First-principles data

- TiCoAgCu (P4mm), at 6 GPa: HSEsol calculated band-gap energy 0.00 eV
- BaSrAsI (R3m), ε_biax = +1.6% in the (112̄0) plane: r²SCAN cell volume per atom 40.0 Å^3/atom
- hexagonal gallium nitride: HSE (remark: without LO-TO splitting) highest-frequency Γ mode without LO–TO splitting 705 cm-1; vs expt.: highest zone-centre phonon = 692 cm⁻¹ (300 K, inelastic x-ray scattering)
- hexagonal indium nitride, -2.4% strain along the [112̄0] axis, no transverse cell relaxation: PBE0 calculated band-gap energy 1.39 eV; vs expt.: unstrained InN (P63mc): band gap = 0.7 eV (300 K, direct)
- cubic Laves phase YbCo₂, ε_biax = +2% in the (001) plane: PBEsol+SOC (remark: 4f levels left out) calculated band-gap energy 0.00 eV
- perovskite KTO, under uniaxial strain of +1% in the [111] direction: r²SCAN a 3.996 angstrom, mass density 6.975 g/cc, average distance from each atom to its closest neighbor 2.161 angstrom, d_min(Ta–first shell) 1.998 angstrom, longest Ta bond length in the first coordination shell 1.998 angstrom, mean ε_trans -0.277 %; vs expt.: unstrained KTaO3 (Pm-3m): a = 3.989 Å (single crystal); unstrained KTaO3 (cubic perovskite, Pm-3m): density = 7.012 g/cm³
- FeAg₂Cu (P4/mmm): r²SCAN lowest zone-centre optic mode frequency (negative when imaginary) 81.36 cm-1
- CdZn₃SSe₃ (Cm): Stillinger-Weber (force field) lowest zone-centre optic mode frequency (negative when imaginary) 78.99 cm-1